compound  symmetry  case  theory  result  experiment
Bi<sub>2</sub>Ti<sub>3</sub>  No. 166  -  r²SCAN  formation enthalpy -0.23 eV atom⁻¹  -
C<sub>2</sub>Ta<sub>2</sub>Ti  No. 15  -  r²SCAN  ρ<sub>calc</sub> 11.37 g/cm^3; energy above the convex hull of competing phases 121 meV per atom; cohesive energy E<sub>c</sub> 7.87 eV atom⁻¹; density of states at the Fermi level 0.54 per eV per atom  -
CdLa<sub>3</sub>O  No. 74  -  r2SCAN+rVV10  bulk modulus B<sub>0</sub> 68 GPa  -
Ca<sub>6</sub>MoO<sub>8</sub>  No. 225  (111)-oriented surface  r2SCAN+U+rVV10  γ<sub>surf</sub> 1.43 J/m2  -
HoP<sub>5</sub> (holmium pentaphosphide)  No. 11  -  r²SCAN  ρ<sub>calc</sub> 4.39 g/cm^3  -
ordered Ga<sub>0.75</sub>Al<sub>0.25</sub>P  No. 215  start: r²SCAN  GW (G0W0 from r2SCAN)  calculated energy band gap 2.47 eV  -
ordered KTe<sub>0.5</sub>Se<sub>1.5</sub>  No. 14  -  r2SCAN+rVV10  bulk modulus B<sub>0</sub> 13 GPa  -
Zn2SnS4  I-4  -  r2SCAN+rVV10  bulk modulus B<sub>0</sub> 48 GPa  -
Mg<sub>2</sub>S<sub>3</sub>Zn  No. 36  -  r2SCAN+rVV10  magnetic moment 0.00 Bohr magnetons per atom  -
NPSc<sub>3</sub>  No. 62  (210)-oriented surface  r²SCAN  E<sub>vac</sub> − E<sub>F</sub> 2.94 eV  -
Ni4SnGe3  P21/m  -  r²SCAN  average volume per atom 14.2 A^3/atom  -
Ge<sub>32</sub>Sc<sub>15</sub>Sr  No. 8  -  r²SCAN  shear modulus G 51 GPa; E 127 GPa  -
Sr7MgW16O48  C2/m  -  r2SCAN+U  average volume per atom 13.8 A^3/atom  -
LaAl<sub>2</sub> (lanthanum dialuminide)  No. 191  -  r²SCAN  calculated energy band gap 0.00 eV  LaAl2 (Fd-3m): band gap 0 eV (a metal, no gap)
Ag<sub>2</sub>Br<sub>6</sub>Te  No. 14  -  r2SCAN+rVV10  bulk modulus B<sub>0</sub> 22 GPa  -
Fe<sub>4</sub>MnSi<sub>2</sub>V  No. 166  -  r²SCAN  shear modulus G 140 GPa; E 351 GPa  -
Ba<sub>4</sub>Nb<sub>3</sub>O<sub>10</sub>  No. 139  -  r²SCAN  shear modulus G 74 GPa; E 190 GPa  -
LiNb<sub>5</sub>Ru<sub>6</sub>  No. 71  -  r²SCAN  formation enthalpy -0.29 eV atom⁻¹  -
BiTeTi<sub>3</sub>  No. 129  -  a learned potential, on slabs that it relaxed and DFT didn't  Wulff-averaged surface energy from slabs optimized by a machine learning interatomic potential without DFT relaxation 0.40 J/m2; relative area of the predominant {hkl} family on the equilibrium crystal shape (ECS), from MLIP-optimized slabs without DFT reoptimization 71 %; flatness of the Wulff construction from slabs optimized with a machine-learned interatomic potential and not with DFT 4.769; elongation of the Wulff construction from slabs optimized with a machine learning interatomic potential but not with DFT 1; ECS sphericity from MLFF-relaxed slabs without DFT relaxation 0.61  -
La<sub>4</sub>Sb<sub>3</sub>  No. 220  (100)-oriented surface  r2SCAN+rVV10  γ<sub>surf</sub> 1.01 J/m2  -
InO<sub>6</sub>Sc<sub>3</sub>  No. 148  -  r2SCAN+rVV10  ρ<sub>calc</sub> 4.71 g/cm^3; energy above the convex hull of competing phases 58 meV per atom; cohesive energy E<sub>c</sub> 6.59 eV atom⁻¹  -
CrInMgO<sub>4</sub>  No. 74  -  r²SCAN  magnetic moment 0.00 Bohr magnetons per atom  -
beta-chromium(III) arsenate  -  -  r2SCAN+rVV10  magnetic moment 0.00 Bohr magnetons per atom  -
AsCdLiO<sub>4</sub>  No. 63  -  r2SCAN+rVV10  average volume per atom 12.0 A^3/atom  -